Calculated properties

Formula; Symmetry; System; Method; Remark; Result; experimental value
O6Ru2Sr; P-31m, No. 162; Cl atom occupying an O lattice site, 1 in 18; PBE0; doubtful; "calculated widest gap near the Fermi level 1.757 eV; calculated gap between filled and empty levels 1.757 eV"; undoped O6Ru2Sr (P-31m): band gap = 0.4 eV (single crystal, 10 K, Ru L3 RIXS)
Pd4CuAl3; P4/mmm; (110) surface, 6.4 Å film; PET-OMAD-S (machine-learned potential); -; surface energy 1.30 J/m²; -
Ba5Ca; Amm2; (010) surface, 8.5 Å film; DFT-HSE06; doubtful: it includes the strain energy of another functional's geometry; surface energy 0.32 J/m²; -
Cd5HgSeTe5; P3m1; neutral Cd vacancy (site 4 of 5), 36-atom cell; DFT (LDA); -; largest spin moment on one atom 0.000 μB; -